Calculated properties

Crystal; Symmetry; System; Theory; Remark; Result; measured
AgCu₂Bi₄; R3̄m, No. 166; -; PET-OMat-S (machine-learned potential); -; bulk modulus 56 GPa; -
calcium scandium oxide (CaSc₂O₄); Fd3̄m, No. 227; -; DFT-PBEsol; -; formation energy -3.47 eV/atom; -
Fe₅Ir; P4/mmm, No. 123; -; RPA@PBEsol; doubtful: it includes the strain energy of another functional's geometry; formation energy -0.02 eV/atom; -
BaCe₂O₄; Cmcm, No. 63; -; DFT-PBEsol; -; largest spin moment on one atom 0.766 μB; -
Na₂AlCoO₄; P2/m, No. 10; -; DFT-r2SCAN; -; formation energy -2.24 eV/atom; -
Ti₂CoPd; P4/mmm, No. 123; -; DFT-r2SCAN; -; formation energy -0.40 eV/atom; -
Ru3AgCu4; P2/m; -; DFT-PBEsol; -; "density 10.69 g/cm³; mean distance to the nearest neighbour 2.563 Å; lattice constant a 5.380 Å; lattice constant b 2.611 Å; lattice constant c 7.360 Å; β of the conventional cell 91.07 °"; -
USn; Pm3̄m, No. 221; -; DFT-HSE06; -; "density of states within about 0.2 eV of the Fermi level 0.833 states/eV per atom; spin polarisation near the Fermi level 50.10 %; largest spin moment on one atom 2.822 μB"; -
NbWMo2Se8; Imm2; -; rev-vdW-DF2; -; density of states within about 0.4 eV of the Fermi level 0.309 states/eV per atom; -
Ca₂HgO₃; P3̄m1, No. 164; -; DFT-HSE06; -; "calculated smallest direct gap 2.832 eV; hole mass (harmonic mean over directions) 0.783 m_e"; -
rutile WO2; P42/mnm; at 3 GPa; DFT-r2SCAN; -; change in volume -0.927 %; -
RhSn; Pnma, No. 62; +2.4% biaxial strain in the (100) plane, other dimensions held; DFT-r2SCAN; -; "mean distance to the nearest neighbour 2.698 Å; shortest distance from Rh to its first shell of neighbours 2.698 Å; longest distance from Rh to its first shell of neighbours 2.931 Å"; -
Ag₂AuGaF₆; C2/m, No. 12; -; DFT (LDA); -; electron effective mass 0.85 m_e; -
TaMoS4; P-6m2; -; r2SCAN+D3(BJ); -; "density 6.007 g/cm³; mean distance to the nearest neighbour 2.434 Å; lattice constant a 3.248 Å; lattice constant c 12.26 Å; mean distance from the Mo site to its 6 nearest neighbours 2.418 Å"; -
cubic perovskite BaNbO3; Pm-3m; +1% biaxial strain in the (111) plane; WC; -; density of states within about 0.2 eV of the Fermi level 0.256 states/eV per atom; -
CaFe₃O₄; Pm3̄m, No. 221; spins 120° order; DFT (LDA); -; "density of states within about 0.2 eV of the Fermi level 0.930 states/eV per atom; largest spin moment on one atom 3.288 μB; energy relative to the parallel start 151.1 meV per Fe atom"; -
TaCu6Al5; Cmmm; +0.8% biaxial strain in the (001) plane; DFT-r2SCAN; -; volume 13.4 Å³/atom; -
PdS₅; C2/m, No. 12; -; WC; doubtful: the gap is so narrow that the bands may be inverted; electron effective mass 0.28 m_e; -
MoW₆Al; P4/mmm, No. 123; -; MACE-MPA-0 (machine-learned potential); -; "shear modulus (Hill average) 101.2 GPa; Young's modulus (Hill average) 272.7 GPa; elastic constant C11 446.2 GPa; elastic constant C12 223.7 GPa; elastic constant C13 231.1 GPa; elastic constant C33 423.6 GPa"; -
Mn₅Co; P6̄2m, No. 189; -; MACE-MPA-0 (machine-learned potential); -; "elastic constant C44 55.14 GPa; Poisson's ratio (Hill average) 0.314; longitudinal speed of sound in a polycrystal 5.761 km/s; transverse speed of sound in a polycrystal 3.000 km/s; elastic Debye temperature 453.0 K"; -
Ni₇Ge; P6̄m2, No. 187; +2.4% biaxial strain in the (0001) plane; SevenNet-l3i5 (machine-learned potential); -; "energy relative to the unstrained cell 13.04 meV/atom; mean in-plane stress, positive in tension 7.458 GPa"; -
Rb₂ZnCl₂Br₂; I4/mmm, No. 139; -; DFT-HSE06; -; calculated band gap 4.23 eV; -
La₅CoSn; P4/mmm, No. 123; -1.2% biaxial strain in the (001) plane; DFT (LDA); -; "density of states within about 0.2 eV of the Fermi level 1.193 states/eV per atom; mean in-plane stress, positive in tension -0.979 GPa"; -
BaBe₂ZnB₂O₆F₂; P3̄, No. 147; -; SevenNet-l3i5 (machine-learned potential); -; volume 10.5 Å³/atom; -
Cd₃HgS₄; Amm2, No. 38; -; DFT-r2SCAN; -; electron effective mass 0.13 m_e; -
Ca2ZrSnO6; Pmm2; -; GW (G0W0 from PBEsol); -; calculated smallest direct gap 4.818 eV; -
Cu3Au-type Ni₃In; -; spins ferromagnetic; TM; doubtful: it includes the strain energy of another functional's geometry; formation energy -0.09 eV/atom; Ni3In (P63/mmc): formation enthalpy -47.1 kJ/mol, or -0.122 eV per atom (at 298 K)
TiPtSi₂; Pmmm, No. 47; -; DFT-r2SCAN; -; calculated band gap 0.00 eV; -
In₄Ga₂P₃As₃; P4̄m2, No. 115; -; DFT-PBEsol; without LO-TO splitting; highest zone-center phonon 331 cm-1; -
Hf₃Zr₃GeSi₂; P6̄2m, No. 189; +1.5% biaxial strain in the (11-20) plane, other dimensions held; r2SCAN+SOC; -; density of states within about 0.2 eV of the Fermi level 0.509 states/eV per atom; -
D022 TaPd₃; I4/mmm, No. 139; +0.5% biaxial strain in the (110) plane; BLYP; -; calculated band gap 0.00 eV; -
Sr₂SH₂; P3̄m1, No. 164; -; DFT-PBEsol; -; volume 20.4 Å³/atom; -